Q: What does PET-OMAD-S (machine-learned potential) give for O2Sn (space group P42/nmc)?
A: The volume per atom is 11.4 Å³ per atom.
In experiments on O2Sn (P42/mnm), the volume is 11.92 Å³/atom (diffraction).